Computed values

SnHg2BaO5 [P3m1] / PBE+D3(BJ) (remark: doubtful) / average DOS within approximately ±0.2 eV of the Fermi level 0.182 states/eV per atom
W3TaN4 [P-3m1] / RPBE / average DOS within approximately ±0.2 eV of the Fermi level 0.298 states/eV per atom
PaC [Fm-3m] / GGA-PBEsol / average DOS within approximately ±0.2 eV of the Fermi level 0.806 states/eV per atom / average electron speed at the Fermi level 4.901 10⁵ m/s
Zn4HgAs3 [P4/mmm] / GGA-PBEsol / average DOS within approximately ±0.2 eV of the Fermi level 0.287 states/eV per atom
hexagonal close-packed Ru / PBEsol+SOC / average DOS within approximately ±0.2 eV of the Fermi level 0.818 states/eV per atom / average electron speed at the Fermi level 6.610 10⁵ m/s
Ge2SiC [Pmm2], at 12 GPa / GGA-PBE / average DOS within approximately ±0.2 eV of the Fermi level 0.134 states/eV per atom
Sn2S3Te, two-dimensional structure, on the lattice of W2S3Te / r²SCAN (remark: doubtful: the cells may differ in a second way, such as a distortion that only some of them made, so their differences needn't come from the stated change) / average DOS within approximately ±0.2 eV of the Fermi level 0.308 states/eV per atom
WMo3 [C2/m] / r²SCAN / average DOS within approximately ±0.2 eV of the Fermi level 0.505 states/eV per atom
CdZrO3 [Pm-3m] / MS2 (remark: doubtful) / average DOS within approximately ±0.2 eV of the Fermi level 0.057 states/eV per atom
BiFeO3 [R3c], -1% biaxial strain in the (0001) plane / r²SCAN (remark: not the ground state) / average DOS within approximately ±0.2 eV of the Fermi level 0.323 states/eV per atom / spin polarization P close to the Fermi level -34.96 % / highest spin magnetic moment among all atomic sites 3.652 μB [experimental value: unstrained BiFeO3 (rhombohedrally distorted perovskite, R3c): ordered moment 4.11 μB (single crystal, for Fe)]
CuRu2 [I4/mcm] / LDA / average DOS within approximately ±0.2 eV of the Fermi level 1.142 states/eV per atom
CoFe [R-3m] / GGA-PBEsol (remark: doubtful) / average DOS within approximately ±0.2 eV of the Fermi level 1.357 states/eV per atom / spin polarization P close to the Fermi level -19.26 % / orientationally averaged ρλ figure of merit 5.573 10⁻¹⁶ Ω m² / basal-plane ρλ 5.139 10⁻¹⁶ Ω m²
NbFeSn2O6 [P4/mmm] / GGA-PBEsol / average DOS within approximately ±0.2 eV of the Fermi level 0.342 states/eV per atom / spin polarization P close to the Fermi level -61.38 % / highest spin magnetic moment among all atomic sites 2.399 μB
Mo3Zr3Si2 [R32], +2% biaxial strain in the (0001) plane, other dimensions held / GGA-PBEsol / average DOS within approximately ±0.2 eV of the Fermi level 1.071 states/eV per atom / strain energy 15.18 meV atom⁻¹ / mean in-plane stress σ∥ (positive = tensile) 7.184 GPa
SiSn [P63/mmc] / GGA-PBEsol / average DOS within approximately ±0.2 eV of the Fermi level 0.499 states/eV per atom
PtAu2Ag [F-43m], on the lattice of AgAu2In / GGA-PBE / average DOS within approximately ±0.2 eV of the Fermi level 0.343 states/eV per atom / average electron speed at the Fermi level 8.579 10⁵ m/s
GaAlNP [Pm], +4.5% shear strain between [010] and [100] / GGA-PBEsol / average DOS within approximately ±0.2 eV of the Fermi level 0.078 states/eV per atom / strain energy 4.858 meV atom⁻¹ / stress in shear 2.265 GPa
SnSi4C3Ge2 [R3m], at 8 GPa / r²SCAN / average DOS within approximately ±0.2 eV of the Fermi level 0.119 states/eV per atom
TaZrC2 [P4/mmm] / GGA-PBE / average DOS within approximately ±0.2 eV of the Fermi level 0.287 states/eV per atom / average electron speed at the Fermi level 7.480 10⁵ m/s
WGeSi [I4mm], +2.25% biaxial strain in the (100) plane, other dimensions held / GGA-PBEsol / average DOS within approximately ±0.2 eV of the Fermi level 0.221 states/eV per atom / average electron speed at the Fermi level 4.569 10⁵ m/s / strain energy 22.02 meV atom⁻¹ / mean in-plane stress σ∥ (positive = tensile) 10.41 GPa
Ir3Pa [Pm-3m], +1.2% biaxial strain in the (001) plane / WC / average DOS within approximately ±0.2 eV of the Fermi level 0.493 states/eV per atom / average electron speed at the Fermi level 6.075 10⁵ m/s
bcc Sb / RPBE / average DOS within approximately ±0.2 eV of the Fermi level 0.648 states/eV per atom / average electron speed at the Fermi level 13.85 10⁵ m/s / energy difference ΔE with respect to the R-3m phase 267.3 meV atom⁻¹
Nb3Ti3C4 [P-3m1] / TPSS / average DOS within approximately ±0.2 eV of the Fermi level 0.442 states/eV per atom
AlP [P-6m2] / r²SCAN / average DOS within approximately ±0.2 eV of the Fermi level 0.273 states/eV per atom / average electron speed at the Fermi level 12.33 10⁵ m/s / energy relative to wurtzite 606.4 meV atom⁻¹
NbPtSe4 [C2/m] / PBE+D3(BJ) / average DOS within approximately ±0.2 eV of the Fermi level 0.628 states/eV per atom
NbMo3N4 [P2/m], on the lattice of HfMo3N4 / GGA-PBE / average DOS within approximately ±0.2 eV of the Fermi level 0.502 states/eV per atom
Ti2S3Se, sheet / LDA / average DOS within approximately ±0.2 eV of the Fermi level 0.191 states/eV per atom
SrMg [Pm-3m] / GGA-PBEsol / average DOS within approximately ±0.2 eV of the Fermi level 0.883 states/eV per atom / average electron speed at the Fermi level 4.678 10⁵ m/s
HfSTe, two-dimensional structure / GGA-PBEsol / average DOS within approximately ±0.2 eV of the Fermi level 0.247 states/eV per atom
Sn2MoS6 [C2/m] / LDA (VWN) / average DOS within approximately ±0.2 eV of the Fermi level 0.587 states/eV per atom / highest spin magnetic moment among all atomic sites 0.000 μB
AlInAu2Sb4 [P222] / WC / average DOS within approximately ±0.2 eV of the Fermi level 0.505 states/eV per atom
Al4PtTi3 [Pm], on the lattice of Ti3PtSi4 / MS2 / average DOS within approximately ±0.2 eV of the Fermi level 0.493 states/eV per atom